Formula & Space group & Method & Mean atomic volume [A^3/atom] & measured \\
\hline
Y6RuIr5 & Immm & DFT-r2SCAN & 19.8 & - \\
Sr5Ca3Mn5Ti3O24 & P1 & r2SCAN+U & 11.1 & - \\
Rh2IrIn4 & R-3m & DFT-r2SCAN & 18.4 & - \\
RbK2PuO5 & Immm & r2SCAN+U & 18.4 & - \\
Fe3Al2 & Fdd2 & DFT-r2SCAN & 12.7 & - \\
LiTlTcBr6 & P-31c & r2SCAN+rVV10 & 30.7 & - \\
Sr2Au6SnSi & Pmmn & DFT-r2SCAN & 23.7 & - \\
TlHIBr & R3m & r2SCAN+rVV10 & 39.9 & - \\
Hf3InCN & P-3m1 & DFT-r2SCAN & 15.4 & - \\
Rb3ScNp2S6 & C2/m & r2SCAN+rVV10 & 27.1 & - \\
SrCe2PuAs4 & P2/m & r2SCAN+rVV10 & 27.6 & - \\
Mg2Pd4Cu3 & C2/m & DFT-r2SCAN & 14.1 & - \\
La2FeNi3As4 & P-4m2 & DFT-r2SCAN & 17.3 & - \\
Sr2CuRuO6 & I4/m & r2SCAN+U & 12.2 & - \\
C3H10N2O3 & P21/c & r2SCAN+rVV10 & 7.4 & volume = 7.91 Å³/atom (293 K, diffraction) \\
ZrTi2Mo & P4/mmm & DFT-r2SCAN & 18.1 & - \\